DFT results

According to HSE, PbLuInS4 (Pnma, #62) has a formation enthalpy of -1.21 eV atom⁻¹.
According to r²SCAN, Li2Hg2Te3 (Imm2) has a calculated electronic band gap of 0.82 eV.
According to r²SCAN, NaCdTa2S4 (R-3m) has a formation enthalpy of -1.15 eV atom⁻¹.
At the Boltzmann equation in PET-MAD, on a structure that the potential relaxed and DFT didn't level, CsSrBiO3 (P3) (temperature: 300) shows an average κ_L at 300 K (MLIP, BTE) of 1.22 W m-1 K-1, a lattice thermal conductivity along the most conductive direction at 300 K from the Boltzmann transport equation with a machine-learned potential of 1.55 W m-1 K-1, a κ_L along the lowest-κ direction at 300 K (MLIP, BTE) of 0.54 W m-1 K-1, a max/min LTC anisotropy at 300 K (MLIP-BTE) of 2.86, an isotopically pure mean κ_L at 300 K (MLIP, BTE) of 1.22 W m-1 K-1 and an average phonon linewidth-to-frequency ratio at 300 K from the Boltzmann transport equation with a machine-learned interatomic potential of 5.2 %.
At the Boltzmann equation in PET-OMAD, on a structure that the potential relaxed and DFT didn't level, Cs2PdAs2 (Cmcm, #63) (temperature: 300) shows an off-diagonal fraction κ_OD/κ_L at 300 K (phonon Boltzmann transport, MLFF) of 19 %, a four-phonon scattering fraction for heat-carrying phonons at 300 K (BTE, MLIP) of 27 % and a MFP below which phonons contribute 50% of κ_lat at 300 K (ML potential, BTE) of 7.7 nm.
At the GGA-PBEsol level, KCeNi2P2 (P-3m1) shows a resistivity of a square wire of width 8 nm at 300 K of 28.6 μΩ cm.
According to r²SCAN, Cs3Ga8Bi (I-4m2, #119) has an average volume per atom of 29.5 A^3/atom.
At the HSE level, ICl3 (P-1, #2) shows a calculated E_g^dir of 2.77 eV.
At the r2SCAN+rVV10 level, Ca3SnSe4 (Pm-3m, #221) shows a magnetic moment per atom of 0.00 μB per atom.
According to PBE+D3, BiCl (C2/m, #12) has an effective electron mass m_n* in the direction of lowest mass of 0.14 mₑ, a maximum directional electron effective mass of 1.81 mₑ, a conduction-band density of states effective mass of 0.27 mₑ, an energy separation to the next conduction band at the CBM of 0.09 eV, a minimum energy separation to the next conduction band for states near the CBM of 0.01 eV and a hole effective mass in the lightest direction of 0.13 mₑ.
According to r2SCAN+rVV10, Zr2Cu (I4/mcm, #140) has a calculated electronic band gap of 0.00 eV. In the lab, Zr2Cu (I4/mmm) shows a band gap of 0 eV (a metal, no gap).
At the a learned potential, Reuss's bound at 300 K, on a structure that the potential relaxed and DFT didn't level, mcconnellite (CuCrO2) shows a Reuss bulk modulus at 300 K from a machine-learning interatomic potential of 158.6 GPa. In the lab, it shows a bulk modulus of 156.7 GPa (powder, high-pressure X-ray diffraction).
At the r2SCAN+rVV10 level, HgVAsO6 (P3, #143) shows a magnetic moment per atom of 0.00 μB per atom.
At the vdW-DF3-opt2 level, NbS2Cl2 (C2/m, #12) shows a density of 3.55 g/cm³ and a formation energy ΔE_cp relative to the most competing phases of -39 meV per atom. Experiment gives it a density of 3.45 g/cm³ (monoclinic, X-ray density).
At the r²SCAN level, B2 ZrPd (Pm-3m, #221) shows a formation enthalpy of -0.58 eV atom⁻¹. As measured, ZrPd (Cm) has a formation enthalpy of -122.6 kJ/mol, or -0.6353 eV/atom (high-temperature mixing calorimetry at 1400 K).
According to HSE, BiPaO4 (I4_1/amd, #141) has a calculated electronic band gap of 3.45 eV.